Simulation summary

formula  space group  system  experiment  functional  remark  result
TiNb$_{10}$  #12  tantalum atom occupying a niobium lattice site ($\mathrm{Ta_{Nb}}$) (site 1 of 5), on 1 of 30 sublattice sites  -  HSE06 hybrid DFT  -  electronic DOS in a window of about ±0.4 eV centered on the Fermi energy 1.200 states/eV per atom
InAl7N8  Cm  neutral Al vacancy (site 1 of 5), 32-atom cell  -  r2SCAN meta-GGA  -  calculated largest E$_{g}$ near the Fermi energy 1.504 eV; calculated E$_{LUMO}$ − E$_{HOMO}$ 0.747 eV
Zr$_{5}$NiSb$_{3}$  #193  -  -  r2SCAN+SOC  -  electronic DOS in a window of about ±0.4 eV centered on the Fermi energy 0.623 states/eV per atom
Nb4Mo3Cr  P4/mmm  Zr substituting for Nb (8-fold site), 1 in 16  -  DFT (PBEsol)  -  substitution energy E$_{sub}$ 0.4 eV
Cd$_{6}$SSe$_{4}$Te  #8  neutral sulfur on the selenium site ($\mathrm{S_{Se}}$) (site 1 of 4), 36-atom supercell  -  CAM-B3LYP  -  calculated largest E$_{g}$ near the Fermi energy 3.933 eV; calculated E$_{LUMO}$ − E$_{HOMO}$ 3.933 eV
MgRuIrSn  #216  (110) face, d$_{slab}$ = 6.7 Å  -  r2SCAN meta-GGA  -  electronic DOS in a window of about ±0.2 eV centered on the Fermi energy 0.635 states/eV per atom
SrScAu$_{2}$Zn$_{2}$  #12  -  -  r2SCAN meta-GGA  -  electronic DOS in a window of about ±0.4 eV centered on the Fermi energy 0.675 states/eV per atom; isotropic shear modulus μ (Hill approximation) 18.58 GPa; VRH Young's modulus 51.18 GPa; VRH Poisson's ratio 0.377; aggregate compressional wave velocity V$_{P}$ 3.337 km/s; polycrystalline shear wave velocity 1.482 km/s
Ga4Al2PSb5  R3  -  -  MS2  doubtful: it includes the strain energy of another functional's geometry  formation energy -0.2 eV per atom
Sc$_{2}$IrBiO$_{8}$  #65  neutral oxygen vacancy ($\mathrm{V_{O}}$) (next to 1 Bi, 1 Ir and 1 Sc), 24-atom supercell, referenced to the pure elements  -  TM  not the ground state; doubtful: it includes the strain energy of another functional's geometry  ΔE$_{f}$ 2.8 eV
PtCu$_{6}$Zn  #187  -  -  HISS  -  electronic DOS in a window of about ±0.4 eV centered on the Fermi energy 0.244 states/eV per atom
Nb$_{7}$Mo$_{5}$  #65  vanadium atom occupying a molybdenum lattice site (next to 4 Mo and 4 Nb), on 1 of 10 sublattice sites  -  BEEF-vdW  -  electronic DOS in a window of about ±0.4 eV centered on the Fermi energy 0.942 states/eV per atom
LiFeW2O8  C2/c  -  ordered moment = 4.2 μB (monoclinic wolframite-type double tungstate, for Fe, 5 K, neutron powder diffraction)  r2SCAN+rVV10  not the ground state  maximum local spin moment 4.031 μ_B